Calculated properties

Crystal & Space group & System & Theory & Remark & Result & lab value \\
\hline
Ta3NbC4 & P-6m2, no. 187 & neutral tantalum monovacancy (site 2 of 2), 32-atom cell & DFT-PBE & doubtful & D(E) averaged from about 0.4 eV below to about 0.4 eV above E_F 0.307 states/eV per atom & - \\
W3MoSi8 & P2/m, no. 10 & neutral tungsten monovacancy (site 1 of 2), 24-atom cell, from the pure elements & DFT-PBEsol & - & ΔE_f 3.35 eV & - \\
(11-20) ScInAlN3 surface & P3m1, no. 156 & 6.2 Å film & DFT-PBEsol & - & mean NN distance 2.016 Å; film thickness measured between the outermost atomic centers 4.869 Å; shortest interatomic distance d_min 1.908 Å & - \\
Ti2GeO6 & C2, no. 5 & - & rigid-ion Morse (force field) & doubtful & Voigt–Reuss–Hill shear modulus 18.61 GPa; modulus of elasticity (Hill average) 52.41 GPa; Γ-point frequency of the computational cell's topmost phonon branch 1006 cm^-1; E_mix (ref. GeO2 and TiO2, both P3221) 1.008 meV per atom; polycrystalline Poisson's ratio ν (Hill average) 0.408; aggregate compressional wave velocity V_P 6.728 km/s & - \\
(11-20) L11 NiCu surface & R-3m, no. 166 & 4.9 Å film & RPBE & doubtful & net magnetization 0.22 μB/atom & - \\
(11-20) MgCdSTe surface & R3m, no. 160 & 4.3 Å film & DFT-r2SCAN & doubtful: it includes the strain energy of another functional's geometry & specific surface energy 0.30 J/m² & - \\
wurtzite BeO & P63mc & (11-20) surface, 10.8 Å film & SevenNet-0 (machine-learned potential) & - & specific surface energy 1.27 J/m² & - \\
In2MnFeO6 & P-6m2, no. 187 & - & DFT-PBE & - & lattice constant a 3.392 Å; length of lattice vector c 12.19 Å & - \\
α-TiPt & - & - & DFT (LDA) & - & D(E) averaged from about 0.2 eV below to about 0.2 eV above E_F 1.024 states/eV per atom; average Fermi velocity 3.360 10⁵ m/s & - \\
(11-20) alpha-lithium metagallate surface & - & 4.3 Å film & HSE06@PBE & - & theoretical band gap E_g 3.73 eV & bulk LiGaO2 (Pna21): band gap = 5.6 eV (powder, optical band gap) \\
Rh & Fm-3m & (311) surface, 4.6 Å film & DFT-PBEsol & - & mean NN distance 2.487 Å; film thickness measured between the outermost atomic centers 2.902 Å; shortest interatomic distance d_min 2.487 Å & - \\
(11-20) Li2TaNbO6 surface & R-3, no. 148 & 5.2 Å film & WC & - & theoretical minimum direct band gap 3.522 eV & - \\
Sn2SiGeO8 & Immm, no. 71 & - & DFT-PBEsol & - & Voigt–Reuss–Hill shear modulus 115.0 GPa; modulus of elasticity (Hill average) 295.4 GPa; E_mix (ref. SnGeO4 and SnSiO4, both Cmmm) 3.102 meV per atom; directionally averaged hole effective mass (harmonic mean) 1.336 mₑ; Γ-point frequency of the computational cell's topmost phonon branch 800.5 cm^-1 & - \\
thallium monochloride (TlCl) & Fm-3m, no. 225 & neutral chlorine monovacancy, 32-atom cell & DFT-HSE06 & - & theoretical widest gap in the density of states around E_F 2.226 eV; theoretical E_LUMO − E_HOMO 0.000 eV; total magnetic moment per cell 1 μ_B; max. atomic spin moment m_s 0.040 μ_B & undoped TlCl (CsCl structure, Pm-3m): band gap = 3.25 eV (4.2 K, indirect, X6+ to R6-) \\
α-cristobalite SiO2 & P41212 & (001) surface, 10.6 Å film & DFT (LDA) & - & valence band maximum below the vacuum level 8.38 eV & SiO2 (amorphous): ionisation energy = 9.4 eV \\
BaAlSi & P-6m2, no. 187 & strontium at the barium position, 1 in 8 & PET-MAD-S 1.6 (machine-learned potential) & - & ΔE_sub 0.06 eV & - \\
rock salt vanadium(IV) carbide & Fm-3m, no. 225 & - & optB88-vdW & - & D(E) averaged from about 0.4 eV below to about 0.4 eV above E_F 0.575 states/eV per atom & - \\
ZrSiC2 & R3m, no. 160 & - & DFT-PBE & - & theoretical widest gap in the density of states around E_F 0.637 eV; theoretical E_LUMO − E_HOMO 0.637 eV & - \\
Na & P63/mmc & (0001) surface, 15.5 Å film & PBEsol+D3(BJ) & - & theoretical band gap E_g 0.00 eV & bulk Na (bcc, Im-3m): band gap = 0 eV (a metal, no gap) \\
Mg4SSe3 & P-6m2 & (11-20) surface, 4.5 Å film & DFT-r2SCAN & - & valence band maximum below the vacuum level 6.13 eV & - \\
MoCoSi & F-43m, no. 216 & - & DFT-PBEsol & doubtful: it includes the strain energy of another functional's geometry & ΔE_f -0.24 eV per atom & - \\
V2Cl & C222 & (001) surface, 17.2 Å film & PET-OMAD-S (machine-learned potential) & - & specific surface energy 3.98 J/m² & - \\
(100) TiNiSi2 surface & Pmn2_1, no. 31 & 7.6 Å film & r2SCAN+rVV10 & - & work function Φ 4.41 eV & - \\
calcium difluoride (CaF2) & - & (111) slab, about 13 Å thick, with Br for the outermost F & DFT-PBEsol & - & valence band maximum below the vacuum level 7.53 eV & - \\